{"formula": "Al5P2As3", "sg": "I-4m2", "case": "(100) surface, 5.9 Å film", "xc": "r2SCAN+rVV10", "calculated smallest direct gap [eV]": 0.748}
{"formula": "GeHfN2O", "sg": "Cm", "xc": "PBE", "calculated band gap [eV]": 2.31}
{"formula": "In5N2P3", "sg": "R3m", "xc": "MACE-MPA-0 (machine-learned potential)", "volume [Å³ per atom]": 21.9}
{"formula": "rutile GeO₂", "sg": "P4₂/mnm", "xc": "HSE06@PBE", "calculated smallest direct gap [eV]": 3.420, "experiment": "band gap 4.68 eV (rutile, 10 K, optical absorption)"}
{"formula": "CdZn2S3", "sg": "P3m1", "xc": "PBE", "lattice constant a [Å]": 3.952, "lattice constant c [Å]": 9.785}
{"formula": "α-ZnCl₂", "xc": "GLLB-SC", "calculated band gap [eV]": 6.88}
{"formula": "Y₂ScInN₄", "sg": "Cm", "xc": "PBE", "calculated band gap [eV]": 0.99}
{"formula": "RuNiSi₄(100) surface", "sg": "C2/m", "case": "d_slab = 18.6 Å", "xc": "PBE", "remark": "doubtful: it includes the strain energy of another functional's geometry", "surface energy [J/m²]": 1.16}